Calculated properties

HgSe2S4 (C2) was studied in hybrid DFT (HSE06), where its calculated least direct gap equals 2.62 eV and its calculated band gap with spin-orbit coupling equals 2.26 eV. Sr2SeI2 (R-3m) was studied in hybrid DFT (HSE06), where its calculated least direct gap equals 4.37 eV. Within r2SCAN+U, VNiF4 (P2_1/c) is found to have a calculated least direct gap of 1.80 eV. BeAs2O6 (C2) was studied in hybrid DFT (HSE06), where its calculated least direct gap equals 5.30 eV. GaMg2LaO5 (P-1) was studied in DFT (r2SCAN), where its calculated least direct gap equals 3.97 eV. chalcopyrite BeGeN2 was studied in DFT (r2SCAN), where its calculated least direct gap equals 3.85 eV. Experimentally, BeGeN2 (Pmc21) has a band gap of 4.9 eV (powder, diffuse reflectance). AgNbF6 (Fm-3m) was studied in hybrid DFT (HSE06), where its calculated least direct gap equals 4.53 eV. Within HSEsol, ordered Cs0.25K0.5Li0.25Ge (Pnma) is found to have a calculated least direct gap of 1.89 eV, a calculated band gap with spin-orbit coupling of 1.83 eV, a density of 3.46 g/cm³ and an energy above competing phases of -5 meV/atom. Within DFT (r2SCAN), Ga2Cu2O5 (P-1) is found to have a calculated least direct gap of 0.98 eV. Within hybrid DFT (HSE06), ZrNa2TeO6 (P2_1/c) is found to have a calculated least direct gap of 4.72 eV, a density of 5.05 g/cm³ and an energy above competing phases of -22 meV/atom. ZrCaO2 (P6_3/mmc) was studied in DFT (r2SCAN), where its calculated least direct gap equals 1.04 eV. Ti2CaTe5 (P-1) was studied in DFT (r2SCAN), where its calculated least direct gap equals 0.24 eV. Within hybrid DFT (HSE06), Co2BaO3 (I4_1/amd) is found to have a calculated least direct gap of 3.08 eV. Y2FeS5 (P21/c) was studied in HSE06+D3, where its calculated least direct gap equals 1.58 eV and its density equals 4.19 g/cm³. Within r2SCAN+rVV10, GeSi2P4 (C2) is found to have a calculated least direct gap of 0.92 eV. Within hybrid DFT (HSE06), FeSr2LiN2 (P4_2/mnm) is found to have a calculated least direct gap of 1.59 eV. Within hybrid DFT (HSE06), Fe2SiO4 (I-42d) is found to have a calculated least direct gap of 2.91 eV, a density of 4.05 g/cm³ and an energy above competing phases of 21 meV/atom. As measured, Fe2SiO4 (fayalite, Pnma) has a density of 4.39 g/cm³ (specific gravity). CsClO4 (P4/ncc) was studied in hybrid DFT (HSE06), where its calculated least direct gap equals 7.80 eV. Within r2SCAN+rVV10, GeWO5 (Ima2) is found to have a calculated least direct gap of 2.93 eV. HfO7N2 (Pnma) was studied in r2SCAN+rVV10, where its calculated least direct gap equals 4.01 eV. AgInS2 (R3m) was studied in hybrid DFT (HSE06), where its calculated least direct gap equals 1.79 eV. Experiment gives AgInS2 (chalcopyrite, I-42d) a band gap of 1.9 eV (direct, at unspecified low temperature, electroreflectance). Within hybrid DFT (HSE06), CuAg3F6 (P2_1/c) is found to have a calculated least direct gap of 1.64 eV. Within r2SCAN+rVV10, SiCO4 (P-3m1) is found to have a calculated least direct gap of 5.78 eV. PdGaF7 (Imma) was studied in r2SCAN+rVV10, where its calculated least direct gap equals 0.97 eV.